Calculated properties

- Hf2O15Pb5Zr3 [R3m]: DFT-PBE calculated direct gap Eg,dir 3.074 eV
- HgPbSTe [R3m]: MACE-MPA-0 (machine-learned potential) (remark: doubtful: it relaxed to a cell whose proportions differ from the given one's by over 8%) formation energy from the elements -0.25 eV per atom
- AlGaP2 [Cm]: DFT-PBEsol cell volume per atom 20.3 Å³/atom
- Co8NbTaTi2 [P3m1]: PET-OMat-S (machine-learned potential) cell volume per atom 12.4 Å³/atom
- Ge2SSe, sheet, uniaxial strain of +4% parallel to the shortest primitive vector: DFT-PBEsol (remark: without LO-TO splitting) highest phonon wavenumber at q = 0 (without LO–TO splitting) 319 cm⁻¹
- AlNiTi [Amm2], under uniaxial strain of +3% in the [010] direction, other dimensions fixed: DFT (LDA) calculated electronic band gap 0.00 eV
- Ca2H3O6P [P-62m]: SevenNet-0 (machine-learned potential) formation energy from the elements -2.00 eV per atom
- Cs2AuO4 [I4/mmm]: DFT-PBEsol cell volume per atom 18.0 Å³/atom
- GeO5W [I4mm], at 4 gigapascals: HSE06@PBE calculated direct gap Eg,dir 4.167 eV
- Ga2InN3 [Cm], +3% (001) biaxial strain: DFT-PBEsol electron effective mass m* 0.08 m_0
- GeMgO3Zn [P3m1]: MACE-MPA-0 (machine-learned potential) c11 84.01 GPa, c12 124.3 GPa, c13 38.14 GPa, c33 137.2 GPa, c44 -60.18 GPa
- Al3GaSb4 [P-43m]: GW (G0W0 from PBE) calculated direct gap Eg,dir 1.171 eV
- InS [I4/mcm], -2.25% uniaxial deformation along [110]: DFT (LDA) strain energy Es 1.538 meV atom⁻¹, longitudinal stress in uniaxial tension (+) or compression (−) -0.916 GPa
- NbP [F-43m]: DFT (r2SCAN) cell volume per atom 21.5 Å³/atom
- Cd2MgO3 [P3m1]: DFT-PBE ρ 5.330 g/cm³, mean nearest-neighbor separation 2.105 Å, cell parameter a 3.515 Å, c-axis lattice parameter 17.31 Å, average Cd-site bond length (4 nearest neighbors) 2.208 Å
- hunchunite (Au2Pb), +1.6% (001) biaxial strain: DFT-PBEsol (remark: doubtful: the k-mesh, or the interpolation on it, may be too coarse) cell volume per atom 21.2 Å³/atom [experimental value: unstrained Au2Pb (Fd-3m): volume 20.75 Å³/atom (diffraction)]
- SnSi2 [Imm2], +2.25% shear strain between [010] and [001]: MACE-MPA-0 (machine-learned potential) strain energy Es 1.527 meV atom⁻¹, stress in shear 0.867 GPa
- alpha-BW [I41/amd], +1.6% (001) biaxial strain: SCAN N(E) within ~0.2 eV of EF 0.287 states/eV per atom
- Al4PAsSb2 [Pm]: DFT-PBE cell volume per atom 25.9 Å³/atom
- As5NiOs3Sb3 [Pm], -2% (001) biaxial strain: DFT (r2SCAN) (remark: doubtful) N(E) within ~0.4 eV of EF 0.245 states/eV per atom
- hcp Au, +1% (11-20) biaxial strain: SevenNet-l3i5 (machine-learned potential) (remark: without LO-TO splitting) highest phonon wavenumber at q = 0 (without LO–TO splitting) 102 cm⁻¹
- Al2AsB2N3 [R3m], at 1 gigapascals: DFT (LDA) N(E) within ~0.2 eV of EF 0.098 states/eV per atom
- γ-La: DFT-PBE N(E) within ~0.2 eV of EF 2.956 states/eV per atom, Fermi velocity averaged over the Fermi surface 2.811 10⁵ m/s
- HfZrO4 [Pc]: DFT-PBEsol formation energy from the elements -3.59 eV per atom
- CsTlCl3 [Fm-3m]: SevenNet-l3i5 (machine-learned potential) cell volume per atom 36.6 Å³/atom
- K2NbO6Ta [P4/mmm], sheared by +5.4% between the [001] and [100] axes: r2SCAN+D3(BJ)-ATM (remark: doubtful) hole eff. mass (directional harmonic avg.) 1.512 m_0
- AlInSb2 [P3m1], +1.5% uniaxial deformation along [11-20]: PET-MAD-S 1.6 (machine-learned potential) lowest Γ-point phonon frequency excluding acoustic modes (imaginary reported as negative) 41.29 cm⁻¹
- AlAs2Ga [P3m1], +1.5% (0001) biaxial strain: HSE06@PBE calculated electronic band gap 1.34 eV
- AgNbS3 [R3c]: DFT (r2SCAN) electron effective mass m* 0.72 m_0
- Ga4S2SeTe [P3m1], -2% uniaxial deformation along [1-100]: PET-OMAD-S+D3(BJ) (machine-learned potential) lowest Γ-point phonon frequency excluding acoustic modes (imaginary reported as negative) 30.35 cm⁻¹
- K2MnS2 [Ibam], -0.8% uniaxial deformation along [100]: DFT-PBEsol net magnetic moment μ 1.00 μB per atom
- cubic perovskite AlLaO3, -1% (111) biaxial strain: PBE+D4 cell volume per atom 10.7 Å³/atom [experimental value: unstrained AlLaO3 (Pm-3m): volume 11.11 Å³/atom (diffraction)]